ordered Zn<sub>0.2</sub>Cd<sub>0.8</sub>S<sub>0.8</sub>Se<sub>0.2</sub> (P1, No. 1), -1% uniaxial strain along [010] / sX-LDA / calculated band gap 1.73 eV
Sc4NiIn3 (P4/mmm), no spin / PBEsol / density of states within about 0.4 eV of the Fermi level 0.757 states/eV per atom / energy relative to the ferromagnetic start 0.00 meV per Ni atom
Kr (R-3m, No. 166) / GW (G0W0 from HSE06) / calculated band gap 11.80 eV [experiment: Kr (Fm-3m): band gap = 11.6 eV (exciton series limit in absorption and reflection)]
MgCd4S2Se3 (R3m) / PBEsol / formation energy -0.72 eV/atom
MnBi<sub>2</sub>O<sub>6</sub> (P-31m, No. 162) / r2SCAN+rVV10 / density of states within about 0.2 eV of the Fermi level 0.324 states/eV per atom / spin polarisation near the Fermi level -4.04 % / largest spin moment on one atom 2.948 μB
CsRbNa2Cd2O4 (C2), -1.2% biaxial strain in the (001) plane / PET-OMat-S (machine-learned potential) / energy relative to the unstrained cell 1.166 meV/atom / mean in-plane stress, positive in tension -0.803 GPa
ordered Cd<sub>0.5</sub>Zn<sub>0.5</sub>Te (Pna2<sub>1</sub>, No. 33) / PBEsol+D3(BJ) (remark: doubtful: it includes the strain energy of another functional's geometry) / formation energy -0.27 eV/atom
Zr3Pt4Sb2As2 (I-42m) / HSE06 / calculated smallest direct gap 1.554 eV
Mg<sub>2</sub>SnZnSe<sub>4</sub> (C2/m, No. 12) / evGW0@r2SCAN / calculated band gap 0.65 eV
Al3Y3AgCuCd (P-6) / PET-MAD-S 1.6 (machine-learned potential) / elastic constant C44 57.81 GPa / Poisson's ratio (Hill average) 0.277 / longitudinal speed of sound in a polycrystal 4.672 km/s / transverse speed of sound in a polycrystal 2.597 km/s / elastic Debye temperature 311.4 K
ordered Hf<sub>0.5</sub>Zr<sub>0.5</sub>NbGa (I4mm, No. 107) / rMS-RPBEl (remark: doubtful: it includes the strain energy of another functional's geometry) / energy relative to the P4/mmm order -0.017 meV/atom
NbWMo (C2/m, No. 12), at 16 GPa / OFR2 / calculated band gap 0.00 eV
Ti (Pm-3n, No. 223) / r2SCAN+SOC / calculated band gap 0.00 eV [experiment: Ti (P63/mmc): band gap = 0 eV (a metal, no gap)]
Al<sub>2</sub>TeO<sub>6</sub> (P-31m, No. 162), +3% biaxial strain in the (11-20) plane, other dimensions held / PET-OMAD-S (machine-learned potential) / energy relative to the unstrained cell 26.07 meV/atom / mean in-plane stress, positive in tension 13.45 GPa
SrTaNO<sub>2</sub> (Pmc2<sub>1</sub>, No. 26), +1% uniaxial strain along [010] / PBEsol (remark: doubtful) / hole mass (harmonic mean over directions) 0.675 m_e
InRhF<sub>6</sub> (R-3, No. 148) / WC (remark: doubtful: it includes the strain energy of another functional's geometry) / formation energy -1.93 eV/atom